Calculated properties

Q: What does DFT (r2SCAN) give for pyrochlore samarium dititanate?
A: The volume is 12.2 Å³/atom.

Q: What does DFT (r2SCAN) give for Zr2Tl3C in P63/mmc (no spin)?
A: The volume is 22.4 Å³/atom.

As measured, NdB4 (P4/mbm) has a volume of 10.56 Å³/atom (diffraction).
Task: estimate the DFT (PBE) result for NdB4 in P4/mbm.
Answer: volume 10.8 Å³/atom

Q: What does DFT (r2SCAN) give for rhombohedral F18 K3 Ti4 in R3?
A: The volume is 14.9 Å³/atom.

Task: estimate the r2SCAN+U result for Ag2Fe3O2F7 in Ima2.
Answer: volume 12.8 Å³/atom

Measurements on MoBr3 (Pmmn) find a volume of 28.53 Å³/atom (diffraction).
Q: What does r2SCAN+U+rVV10 give for hexagonal molybdenum(III) bromide in P63/mcm?
A: The volume is 29.9 Å³/atom.

Task: estimate the r2SCAN+U result for monoclinic Co1 Cs1 K1 O3 in P21/m.
Answer: volume 20.0 Å³/atom

Q: What does DFT (r2SCAN) give for tetragonal O6 W2 Zn1 in P42/mnm?
A: The volume is 10.9 Å³/atom.